Simulation summary

Task: estimate the r²SCAN result for TaMo (space group R-3m).
Answer: a-axis lattice constant 9.164 angstrom and c lattice constant 5.516 angstrom

Q: What does LDA give for a sheet of alpha-GeSe (space group Pnma) (2 layers) (remark: doubtful)?
A: The harmonic average of the effective mass of holes over crystal directions is 0.154 m₀.

Task: estimate the r²SCAN result for MgMnMo$_{2}$N$_{4}$ (11-20) (space group P-3m1, no. 164) (7.1 Å film) (remark: doubtful: it includes the strain energy of another functional's geometry).
Answer: surface energy γ 2.8 J/m²

Task: estimate the PBE result for a film, in (001) orientation, of HfVGe (about 7 Å thick (on the ordered crystal's own axes), with Pb for the outermost Ge).
Answer: electronic density of states near the Fermi level (within about 0.2 eV) 1.472 states/eV per atom

Q: What does PBE give for Na4MgTe2Cl2 (space group I4/mmm)?
A: The volume per atom is 26 Å3/atom.

Task: estimate the r²SCAN result for the (100) surface of In2GaSb3 (space group Imm2) (4.5 Å film).
Answer: surface energy γ 0.4 J/m²

Q: What does SevenNet-0 (machine-learned potential) give for Y$_{7}$InO$_{12}$ (space group Pm, no. 6)?
A: The heat of formation is -3.2 eV per atom.

Task: estimate the LDA result for TaW (0 1 0) (space group Cmme, no. 67) (11.5 Å film) (remark: doubtful: it includes the strain energy of another functional's geometry).
Answer: surface energy γ 3.1 J/m²

Q: What does LDA give for Si$_{2}$CGe (11-20) (space group P3m1, no. 156) (6.8 Å film)?
A: The EA is 4.6 eV.

Q: What does PBE+D3(BJ) give for a two-dimensional structure of NbWS$_{4}$ (space group Pmmn, no. 59) (2 layers)?
A: The electron work function is 5.9 eV.

Task: estimate the revPBE result for neutral antisite W on the Zr sublattice in Zr$_{3}$W$_{2}$Si$_{3}$ (space group P6$_{3}$/mcm, no. 193) (32-atom cell).
Answer: electronic density of states near the Fermi level (within about 0.4 eV) 0.572 states/eV per atom

Task: estimate the PBE result for a (100) film of TiAl4 (about 11 Å thick ({210} on the underlying cubic axes), with Ru for the outermost Al).
Answer: electronic density of states near the Fermi level (within about 0.2 eV) 0.732 states/eV per atom

Task: estimate the PBEsol result for MoNi4 (space group I4/m).
Answer: volume per atom 11 Å3/atom
Measurements on it find a volume of 11.66 Å³/atom (diffraction).

Task: estimate the LDA result for the (001) surface of GaNb4Se8 (space group F-43m) (5.2 Å film).
Answer: electronic density of states near the Fermi level (within about 0.2 eV) 0.727 states/eV per atom

Task: estimate the r²SCAN result for the (010) surface of SnGeO4 (space group Pmn21) (9.3 Å film).
Answer: EA 6.6 eV

Task: estimate the PBEsol result for anticotunnite Cs$_{2}$Se (0 0 1) (10.7 Å film).
Answer: surface energy γ 0.2 J/m²

Q: What does PBEsol give for MgZnO$_{2}$ (0 0 1) (space group I4$_{1}$/amd, no. 141) (6.4 Å film)?
A: The computed energy band gap is 1.3 eV.
When Mg0.5Zn0.5O (alloy) is measured, the band gap is 4.5 eV (film, metastable solid solution).

Q: What does MACE-MPA-0 (machine-learned potential) give for Al at the Ge position in Mn$_{3}$Ge (space group P6$_{3}$/mmc, no. 194) (1 in 6)?
A: The substitution energy is 0.0 eV.

Q: What does LDA give for Ga$_{5}$P$_{2}$As$_{2}$Sb (11-20) (space group R3m, no. 160) (4.1 Å film)?
A: The EA is 3.9 eV.

Q: What does revPBE give for Sr$_{4}$AlGa$_{3}$Si$_{4}$H$_{4}$ (space group P3m1, no. 156) (remark: doubtful: it includes the strain energy of another functional's geometry)?
A: The ΔH$_{mix}$ relative to SrAlSiH (P3m1) and SrGaSiH (P3m1) is 0.734 meV atom⁻¹.

Q: What does PBE0@PBE give for B1 MgO (1 1 0) (6.0 Å film)?
A: The computed direct band gap is 4.263 eV.
Measurements on bulk MgO (Fm-3m) find a band gap of 7.8 eV (direct).

Task: estimate the r²SCAN result for MgV$_{2}$O$_{6}$ (space group Amm2, no. 38).
Answer: volume per atom 15 Å3/atom
When MgV2O6 (C2/m) is measured, the volume is 11.28 Å³/atom (diffraction).

Q: What does LDA give for neutral antisite Si on the Sn sublattice (4-fold site) in Sn$_{2}$GeSiO$_{8}$ (space group I-4, no. 82) (24-atom cell, from the pure elements) (remark: doubtful: it includes the strain energy of another functional's geometry)?
A: The defect formation energy is -1.2 eV.

Q: What does r²SCAN give for a two-dimensional structure of WS$_{2}$?
A: The ionization potential (IP) is 5.9 eV.